DFT results

Ca₃Be₄Zn₂As₆ [C2/c, monoclinic]
functional: r2SCAN+rVV10
computed band-gap energy: 0.91 eV

Mg₂Rh₂Al (001) surface [I4/mmm, tetragonal]
functional: DFT (r2SCAN)
remark: on (001), nearest to Mg
r2SCAN H₂(g) dissociative chemisorption barrier: 0.92 eV
r²SCAN transition state energy for dissociative chemisorption of H₂: 0.92 eV

LaBSe₃ [P2₁/c, monoclinic]
functional: r2SCAN+rVV10
D_calc: 5.37 g/cm³
formation energy with respect to competing phases: 9 meV per atom
cohesive energy: 5.00 eV atom⁻¹

Th₈S₇ (111) surface [Fm3̄m, cubic]
functional: DFT-PBE
surface energy: 1.24 J/m^2

Er₂Co₂Tl [Cmmm, orthorhombic]
functional: DFT (r2SCAN)
formation enthalpy: -0.31 eV atom⁻¹

ilmenite TiSnO₃
functional: r2SCAN+rVV10
computed band-gap energy: 1.26 eV
experiment: band gap = 1.82 eV (powder, diffuse reflectance)

Rh/Ru(0001) at +2% strain, 200 °C, 10 Pa
functional: RPBE
lowest exchange energy Eex with the second layer: 0.46 eV
O + H barrier height: 1.18 eV
barrier height for OH + H: 0.86 eV

RhIrAs [F-43m]
functional: r2SCANh
volume per atom: 15.3 Å³/atom